When TlPbF₃ [Pm-3m] is calculated with DFT-HSE06, the calculated band gap is 2.33 eV.
We ran rev-vdW-DF2 on Ta6Te5 [Cmcm] and found that its net moment is 0.00 μB/atom.
We ran r2SCAN+rVV10 on DyBiSbAsSe₆ [P2₁/m] and found that its energy of formation is -0.73 eV/atom.
We ran DFT-HSE06 on AgCu2PSe4 [I-4] and found that its calculated band gap is 0.94 eV.
We ran DFT-r2SCAN on Y₆Al₂N [Fm-3m] and found that its calculated band gap is 0.00 eV.
We ran r2SCAN+rVV10 on MgCd₄Ge₂Te₄Se₃ [P3m1] and found that its net moment is 0.00 μB/atom.
We ran DFT-r2SCAN on MgSiN₂ [Pmc2₁] and found that its static permittivity is 8.2. When MgSiN2 (Pna21) is measured, the static permittivity is 10 (powder).
When LaPd₃Au₉ [C2/m] is calculated with DFT-r2SCAN, the density is 15.30 g/cm³, the energy above competing phases is 19 meV/atom, the cohesive energy is 3.95 eV/atom and the states at Fermi level is 0.30 per eV per atom.
We ran DFT-r2SCAN on Gd₈Sc₈W₇TeO₄₈ [P1] and found that its calculated band gap is 3.70 eV.
We ran DFT-r2SCAN on Cs₃CuSiTe₃Se [Cm] and found that its bulk modulus is 14 GPa.
We ran DFT-r2SCAN on Mn2Fe3Ni3 [P-4m2] and found that its volume is 12.0 Å³/atom.
When FrPaO₃ [Pm-3m] is calculated with DFT-r2SCAN, the bulk modulus is 141 GPa.
We ran DD-r2SCANH with spin-orbit coupling on Ba₂Sr₂P₂O [I4/mmm] and found that its excess of the least direct gap over the band gap by DD-r2SCANH is 0.00 eV.
We ran HSE06+D3 on orthorhombic InS [Pnnm] and found that its calculated band gap is 1.76 eV. Experimentally, it has a band gap of 1.9 eV (single crystal, 300 K, optical measurements).
We ran DFT-r2SCAN on MoCoP [Pnma] and found that its shear modulus is 131 GPa and its Young's modulus is 338 GPa.
We ran r2SCAN, with independent particles on Co2Fe4TeSe5 [Pm] (gap: own, wavelength: 193, period: 100, width: 30, height: 150) and found that its film's refractive index n at 193 nm is 2.04 and its film's extinction coefficient k at 193 nm is 1.31.
We ran r2SCAN+rVV10 on GdReB2 [Pnma] and found that its volume is 12.7 Å³/atom.
We ran DFT-r2SCAN on YAlSi [P-6m2] and found that its net moment is 0.00 μB/atom.
We ran DFT-r2SCAN on Li₃SnSb₃Te₇ [R3] and found that its density is 5.61 g/cm³, its energy above competing phases is 18 meV/atom and its cohesive energy is 2.73 eV/atom.
When Gd₅Y₃O₁₂ [I2₁2₁2₁] is calculated with DFT-HSE06, the calculated band gap is 5.30 eV.
When Mg4ZnSe5 [R3m] is calculated with Boltzmann equation in r2SCAN+rVV10, the share of the lattice thermal conductivity that is tunnelling between modes at 300 K by the Boltzmann equation in r2SCAN is 0.98 %, the ratio of the lattice thermal conductivity in r2SCAN with dispersion forces at 300 K in the best direction to that in the worst is 1.4, the lattice thermal conductivity in r2SCAN with dispersion forces at 300 K in the worst direction is 10.8 W/(m K), the mean width of the phonons, as a share of their frequency, in r2SCAN with dispersion forces at 300 K is 0.8 % and the mean lattice thermal conductivity at 300 K by the Boltzmann equation in r2SCAN is 13.62 W/(m K).
We ran Boltzmann equation in the hybrid HSE06 on Mg4CuAg3Sb4 [I-42m] and found that its share of the lattice thermal conductivity that is tunnelling between modes in HSE06 at 300 K is 9.00 % and its mean width of the phonons, as a share of their frequency, in HSE06 at 300 K is 3.1 %.
We ran DFT-r2SCAN on Nb₃C [Pmmn] and found that its energy of formation is -0.36 eV/atom.
We ran r2SCAN+rVV10 on HgCdAsI [Pna2₁] and found that its shear modulus is 8 GPa and its Young's modulus is 20 GPa.
We ran DFT-r2SCAN on TaBeB [C2/m] and found that its volume is 9.9 Å³/atom.
We ran r2SCAN+rVV10 on HfPtSb [F-43m] and found that its net moment is 0.00 μB/atom.
We ran DFT-r2SCAN on Gd₃Au₅O₁₂ [C2/c] and found that its energy of formation is -1.57 eV/atom.
When Mg₃HgS₄ [P-43m] is calculated with a thermal average over PBEsol's bands (fitted to HSE06's), the electrons' conductivity mass on HSE06's bands is 0.241 mₑ.
We ran rev-vdW-DF2 on YSnGe [Cmcm] and found that its density is 6.59 g/cm³, its energy above competing phases is -13 meV/atom and its states at Fermi level is 0.43 per eV per atom.
When Ca2PbGe2SiO9 [P-1] is calculated with DFT-r2SCAN, the calculated band gap is 4.49 eV.
When ScPtAs [F-43m] is calculated with DFT-r2SCAN, the volume is 19.2 Å³/atom.
When In₃Ta₂O₆ [P6₃/mcm] is calculated with r2SCAN+rVV10, the density is 7.58 g/cm³, the energy above competing phases is 68 meV/atom, the cohesive energy is 6.03 eV/atom and the states at Fermi level is 0.12 per eV per atom.